r2SCAN meta-GGA gives O3-RhNaO₂ an a of 3.121 Å, a lattice constant c of 15.27 Å, a ρ of 6.105 g/cc and an avg. NN distance rNN of 2.145 Å. Experimentally, it has a = 3.097, c = 15.527 Å (diffraction).
SevenNet-0 (machine-learned potential) predicts that Os (space group P63/mmc) (+1.6% biaxial strain in the (0001) plane) has an atomic volume of 14.6 A^3/atom. Measurements on unstrained Os (P63/mmc) find a volume of 13.99 Å³/atom (diffraction).
DFT (PBE) predicts that rock-salt KCl (space group Fm-3m) has an atomic volume of 32.3 A^3/atom. Measurements on KCl (Fm-3m) find a volume of 31.15 Å³/atom (diffraction).
HSE06 hybrid DFT gives cubic AlB₃N₄ (space group P4̄3m, no. 215) ([110]–[001] shear strain: +2.25%) a calculated VBM–CBM gap of 4.83 eV.
MACE-MPA-0 (machine-learned potential) predicts that TiSiC2 (space group R3m) (+0.75% biaxial strain in the (0001) plane) has an atomic volume of 11.9 A^3/atom.
r2SCAN meta-GGA predicts that β-gallium(III) nitride has a calculated minimum direct band gap of 2.138 eV. In experiments on it, the band gap is 3.3 eV (zincblende, low temperature).
DFT (PBEsol) gives trigonal HfSiC₂ (space group P3m1, no. 156) a lowest zone-center optical phonon frequency (negative if imaginary) of 160.9 cm^-1, a ⟨ε∞⟩ of 11.86 and a directionally averaged long-wavelength refractive index of 3.443.
DFT (PBEsol) gives Al (space group Fm-3m) (-0.8% biaxial strain in the (111) plane) a bulk resistivity at room temperature of 2.3 μΩ·cm. Experimentally, unstrained Al (Fm-3m) has a resistivity of 2.8 μΩ cm (bulk value).
EAM (force field) predicts that TaMo (space group Pm-3m) has an atomic volume of 16.7 A^3/atom.
DFT (PBE) gives FeB-type TiSi (space group Pnma) (remark: doubtful: it includes the strain energy of another functional's geometry) a ΔEf of -0.76 eV atom⁻¹. Experimentally, it has a formation enthalpy of -164.6 kJ/mol, or -0.853 eV/atom (298 K).
DFT (PBE) gives fluorite-type lanthanum dihydride (-1% (001) biaxial strain) a density of states within about 0.2 eV of the Fermi energy of 0.324 states/eV per atom, an avg. Fermi velocity vF of 5.000 10⁵ m/s, an energy difference ΔE with respect to the unstrained lattice of 0.932 meV per atom and a half-trace of the in-plane stress tensor (compression negative) of -0.888 GPa.
r2SCAN meta-GGA gives CaF2-type platinum dialuminide a density of states within about 0.2 eV of the Fermi energy of 0.370 states/eV per atom and an avg. Fermi velocity vF of 10.49 10⁵ m/s.
DFT (PBEsol) gives lime (calcia) (at 4 GPa) an atomic volume of 13.1 A^3/atom. In the lab, CaO (Fm-3m) at ambient pressure shows a volume of 13.97 Å³/atom (293 K, diffraction).
MACE-MPA-0 (machine-learned potential) predicts that trigonal GaCaSiH (space group P3m1, no. 156) has a lowest zone-center optical phonon frequency (negative if imaginary) of 144.9 cm^-1.
WC predicts that cubic In₂Pt (space group Fm3̄m, no. 225) has an atomic volume of 21.7 A^3/atom. Measurements on In2Pt (Fm-3m) find a volume of 21.48 Å³/atom (diffraction).
DFT (PBEsol) predicts that trigonal InSnAu₂ (space group P3m1, no. 156) (remark: without LO-TO splitting) has a highest optical phonon frequency at Γ of 138 cm^-1.
GW (G0W0 from PBE) predicts that cubic diamond (carbon) (ε_[001] = +1.6%, uniaxial) has a calculated minimum direct band gap of 7.179 eV. In experiments on unstrained C (Fd-3m), the smallest direct gap is 7.3 eV (ultraviolet reflectance with Kramers-Kronig analysis).
DFT (PBEsol) gives orthorhombic Al₃P₂As (space group Imm2, no. 44) an atomic volume of 21.2 A^3/atom.
GFN1-xTB (tight binding) predicts that rock-salt lead(II) selenide (space group Fm3̄m, no. 225) (uniaxially strained by +3.6% along [001], zero transverse strain) has an energy difference ΔE with respect to the unstrained lattice of 26.63 meV per atom and an applied uniaxial stress (σ > 0 for tension) of 8.504 GPa.
DFT (PBEsol) predicts that tetragonal AgPN₂ (space group I4̄2d, no. 122) has a conduction-band effective mass of 0.46 m_0.
GFN1-xTB (tight binding) predicts that w-indium(III) nitride (+4.5% equibiaxial strain in (0001), other strain components zero) has an energy difference ΔE with respect to the unstrained lattice of 34.58 meV per atom and a half-trace of the in-plane stress tensor (compression negative) of 6.408 GPa.
DFT (PBE) gives tetragonal GaInN₂ (space group P4̄m2, no. 115) (+1% (110) biaxial strain) an energy difference ΔE with respect to the unstrained lattice of 1.393 meV per atom and a half-trace of the in-plane stress tensor (compression negative) of 1.752 GPa.
r2SCAN+D3(BJ) gives 2H-SnS2 (space group P-3m1) (-0.5% biaxial strain in the (0001) plane) an atomic volume of 22.7 A^3/atom.
DFT-LDA gives alpha-nickel monosulfide (space group P6₃/mmc, no. 194) (remark: without LO-TO splitting) a highest optical phonon frequency at Γ of 318 cm^-1. When NiS (R3m) is measured, the highest zone-centre phonon is 370 cm⁻¹ (Raman).